PBEsol gives Ca5ZnO6 (C2/m) a volume of 12.9 Å³ per atom. PBEsol gives Li2MgCoF6 (R3) a volume of 10.1 Å³ per atom. PET-MAD-S 1.6 (machine-learned potential) gives As1 F6 K1 (R-3m) a volume of 13.9 Å³ per atom. When As1 F6 K1 (R-3m) is measured, the volume is 14.11 Å³/atom (diffraction). r²SCAN+rVV10 gives Tl2AlGaSe4 (I-42m) a volume of 25.9 Å³ per atom. r2SCAN gives Au1 K2 O2 Rb3 Te1 (Pmm2) a volume of 32.3 Å³ per atom. PBEsol predicts that CuAlSTe (Cc) has a volume of 22.1 Å³ per atom. HSE06 gives HfZr2Ni4Ge2Si2 (Immm) a volume of 14.4 Å³ per atom. r2SCAN predicts that Al3 As2 Ga1 P2 (Pm) has a volume of 21.6 Å³ per atom. PBEsol predicts that Bi1 O3 Sc1 (Pnma) has a volume of 12.9 Å³ per atom. In experiments on Bi1 O3 Sc1 (C2), the volume is 13.73 Å³/atom (diffraction). PET-MAD-S 1.6 (machine-learned potential) gives F6 Hg1 Pb2 (Immm) a volume of 16.2 Å³ per atom. r²SCAN+rVV10 gives Cu2 O1 Ti3 (P4_132) a volume of 12.4 Å³ per atom. r2SCAN gives La6 N6 Ni4 P3 Sb1 (Amm2) a volume of 16.2 Å³ per atom. MACE-MPA-0 (machine-learned potential) gives Co1 Ge1 Zr1 (Pnma) a volume of 15.7 Å³ per atom. SevenNet-0 (machine-learned potential) gives ScRuNiSi2 (I-4m2) a volume of 15.0 Å³ per atom. MACE-MPA-0 (machine-learned potential) predicts that Al3 B1 Co8 (P422) has a volume of 11.4 Å³ per atom. r2SCAN gives Ag1 O2 P1 S2 Zn1 (C2) a volume of 17.9 Å³ per atom.